First-principles data

## 3C-SiC
HSE06 hybrid DFT results
calculated band gap: 2.4 eV
experiment: band gap = 2.4 eV (3C, zincblende, 298 K)

## YAl<sub>2</sub>Cu<sub>3</sub>O<sub>6</sub> (space group C2/m, no. 12)
GGA-PBEsol results
calculated band gap: 2.0 eV

## Au<sub>5</sub>Hg (space group P3m1, no. 156)
GGA-PBEsol results
calculated band gap: 0.0 eV

## Rb<sub>6</sub>PAs (space group P-6m2, no. 187)
PBE+D3(BJ) results
energy of formation: -0.2 eV/atom

## WC-type MoP
GGA-PBEsol results
remark: without LO-TO splitting
top optical phonon: 412 cm-1
experiment: highest zone-centre phonon = 409 cm⁻¹ (single crystal, Raman at room temperature)

## TiHfCN (space group P4/mmm, no. 123), (001)-plane biaxial strain: -1%
GGA-PBE results
lattice constant a: 3.151 Å
lattice constant c: 4.426 Å
density: 9.538 g/cm³
mean distance to the nearest neighbour: 2.213 Å
shortest distance from Hf to its first shell of neighbours: 2.213 Å
longest distance from Hf to its first shell of neighbours: 2.228 Å

## Ga<sub>3</sub>AlN<sub>3</sub>As (space group R3m, no. 160)
GGA-PBEsol results
density of states within about 0.2 eV of the Fermi level: 0.141 states/eV per atom

## Ga<sub>2</sub>PSb (space group P-4m2, no. 115)
SevenNet-l3i5 (machine-learned potential) results
shear modulus (Hill average): 30.23 GPa
Young's modulus (Hill average): 77.17 GPa
elastic constant C11: 103.7 GPa
elastic constant C12: 31.84 GPa
elastic constant C13: 41.94 GPa
elastic constant C33: 80.43 GPa

## rock-salt AlN
HSE06 hybrid DFT results
calculated smallest direct gap: 6.922 eV
experiment: AlN (F-43m): smallest direct gap = 5.93 eV (film, spectroscopic ellipsometry)

## InSe, nanosheet, in-plane ε<sub>xx</sub> = ε<sub>yy</sub> = +1.5%
MS2 results
hole mass (harmonic mean over directions): 4.243 m_e

## Pb<sub>3</sub>STe<sub>2</sub> (space group Cmcm, no. 63)
GGA-PBEsol results
energy of formation: -0.4 eV/atom

## TiTaRu<sub>2</sub> (space group P4/mmm, no. 123)
PET-OMat-S (machine-learned potential) results
bulk modulus: 225 GPa